Computed values

compound	symmetry	case	theory	remark	result	experiment
O₇Sb₂Sn	C2/c	compare: mixture	BEEF-vdW against the same mixture relaxed again	-	BEEF-vdW energy relative to the mixture of competing phases -3 meV atom⁻¹	-
GeMoO₄	C2/m	-	r2SCAN	-	net magnetization 0.00 μB per atom	-
CuHgO2	I41/a	element: Cu	PBEsol+U+V (U and V by linear response)	-	largest magnetic moment on any atom calculated with PBEsol+U+V 0.68 Bohr magnetons	-
Ti3CrC4	Pm-3m	-	r2SCAN	-	ΔH_f -0.66 eV atom⁻¹	-
(013)-oriented CoSi surface	P2₁/c	non-spin-polarized	r2SCAN	-	surface formation energy 2.04 J/m²	-
AlB₃C₃	Pnma	-	the RPA on formation and cohesion (on r2SCAN's orbitals)	-	formation energy from exact exchange plus RPA correlation (EXX+RPA) -0.11 eV atom⁻¹; RPA atomization energy per atom 6.01 eV atom⁻¹	-
NiBTe3	P-3m1	-	r2SCAN+rVV10	-	net magnetization 0.00 μB per atom	-
GdCrO4	I41/amd	-	r2SCAN+U	-	net magnetization 1.33 μB per atom	saturation moment per atom 1.312 μB (powder, 4 K, SQUID magnetometry at 9 T)
HfSn3O5	Pcca	-	r2SCAN+rVV10	-	net magnetization 0.00 μB per atom	-
tetragonal TlInTe2	I4/mcm	-	G0W0 with spin-orbit coupling	-	theoretical energy gap 1.10 eV	band gap 0.86 eV (indirect)
B₁₇Ba₂CNa	Cm	-	r2SCAN	-	energy relative to competing phases 29 meV atom⁻¹	-
CoHf₂Se₆	P3̄m1	-	r2SCAN+rVV10	the magnetic order is undecided	site magnetic moment (max.) 0.18 Bohr magnetons; saturation magnetization 0.00 T; absolute value of the spin polarization at E_F 0.00 %; min(E_non-FM) − E_FM 0.0 meV per magnetic atom	-
AsCo₂Mn	Fm3̄m	-	r2SCAN	-	site magnetic moment (max.) 3.43 Bohr magnetons; saturation magnetization 1.48 T; absolute value of the spin polarization at E_F 100 %; min(E_non-FM) − E_FM 225 meV per magnetic atom	-
GdI₅La₃Ru	P1	-	r2SCAN	-	K_0 17 GPa	-
PbFe4O7	C2/c	-	HSE06	-	site magnetic moment (max.) 3.73 Bohr magnetons; saturation magnetization 0.00 T; min(E_non-FM) − E_FM -278 meV per magnetic atom	-
AlBiF₄Se₂	Cmme	-	r2SCAN+rVV10	-	net magnetization 0.00 μB per atom	-